Calculated properties

| Formula | Space group | Case | Functional | Remark | Volume per atom [Å³ per atom] | lab value |
|---|---|---|---|---|---|---|
| Ti₂LaKO₆ | No. 25 | - | SevenNet-l3i5 (machine-learned potential) | - | 12.3 | - |
| Ga₃InPAs₃ | No. 25 | +3% uniaxial strain parallel to [010] | PET-OMAD-S (machine-learned potential) | - | 23.7 | - |
| Au₅Ca | No. 216 | -1% (111) biaxial strain | GGA-PBEsol | - | 19.0 | - |
| ordered Si₀.₅Ge₀.₂₅Sn₀.₂₅ | No. 25 | -1.6% (001) biaxial strain | SevenNet-l3i5 (machine-learned potential) | - | 24.1 | - |
| Zn₃Cd₃Se₂Te₄ | No. 156 | +1% uniaxial strain parallel to [11̄00] | Stillinger-Weber (force field) | - | 29.0 | - |
| niningerite (MgS) | - | - | SevenNet-l3i5 (machine-learned potential) | - | 17.9 | volume = 17.61 Å³/atom (diffraction) |
| Au₃RbPI | No. 156 | - | GGA-PBEsol | - | 31.0 | - |
| ZrVSiGe | Pmm2 | at 7.5 GPa | PET-MAD-S 1.6 (machine-learned potential) | - | 15.5 | - |
| ordered Hf₀.₂₅Ti₀.₇₅O₂ | No. 21 | - | GGA-PBEsol | - | 12.0 | - |
| SnAgSc₂N₄ | No. 187 | - | PET-MAD-S 1.6 (machine-learned potential) | - | 13.8 | - |
| ZrGe₂Si₃N₈ | No. 5 | - | GGA-PBEsol | - | 11.0 | - |
| ordered Si₀.₇₅Sn₀.₂₅ | No. 156 | pressure: 1.5 GPa | MACE-MPA-0 (machine-learned potential) | - | 23.5 | - |
| Bi4AsO4Br | C2/m | at 1 GPa | GGA-PBE | - | 19.6 | - |
| ordered In₀.₅Ga₀.₅P | No. 156 | - | GGA-PBEsol | - | 22.7 | - |
| Cu3TaSe3S | R3m | +0.5% biaxial strain in the (11-20) plane | PET-OMAD-S (machine-learned potential) | - | 21.6 | - |
| wolframite WNiO₄ | - | +3% uniaxial strain parallel to [100] | SevenNet-l3i5 (machine-learned potential) | not the ground state | 11.4 | unstrained WNiO4 (P2/c): volume = 10.65 Å³/atom (diffraction) |
| Cd₄PbS₄Se | No. 119 | -1.5% (100) biaxial strain | SevenNet-l3i5+D3(BJ) (machine-learned potential) | - | 27.5 | - |
| P₂TeO₈ | No. 58 | - | GGA-PBE | - | 12.9 | - |
| Mg₂AsBr | No. 160 | pressure: 2 GPa | revTPSS | - | 27.0 | - |
| Al₂LuLaO₆ | No. 123 | pressure: 2 GPa | GGA-PBE | - | 10.4 | - |
| luzonite Ga₀.₇₅Al₀.₂₅As | No. 215 | pressure: 6 GPa | GGA-PBEsol | - | 21.2 | - |
| ZrTiSi2 | Pmmm | - | PET-OMAD-S (machine-learned potential) | - | 15.8 | - |
| Mo₂HfN₃ | No. 12 | +0.8% uniaxial strain parallel to [010] | PET-OMat-S (machine-learned potential) | - | 10.8 | - |
| SnRbCsI₆ | No. 216 | - | r²SCAN+D3(BJ) | - | 43.6 | - |